Calculated properties

crystal, symmetry, system, functional, V/N [Å3/atom], measured
HfNb3Si3Ge, Pm, +1% [010] uniaxial strain, PET-MAD-S 1.6 (machine-learned potential), 16.0, -
Sn3ZnO4, Pm-3m, -, GGA-PBE, 15.4, -
MoSeS, C2/m, +2% equibiaxial strain in (100), PBE+D3(BJ), 19.2, -
CoNiGeSi, Pmm2, -0.75% uniaxial strain along [100], GGA-PBEsol, 11.8, -
HfTiNb2N4, P2/m, +0.75% equibiaxial strain in (001), PET-MAD-S 1.6 (machine-learned potential), 10.8, -
LiGaO2, P6_3/mmc, -, r²SCAN, 10.7, LiGaO2 (Pna21): volume 10.75 Å³/atom (diffraction)
SiGe, R-3m, -, GGA-PBEsol, 21.5, -
CdZnTe2, P3m1, -, GGA-PBE, 32.8, -
Ga4O4TeSe, Cmmm, -, SevenNet-l3i5 (machine-learned potential), 13.5, -
PtPdSe2S2, P-1, -, rev-vdW-DF2, 21.1, -
SnGe2C3, Imm2, -, GGA-PBEsol, 13.1, -
SnPO3, C2/m, -, rev-vdW-DF2, 16.6, -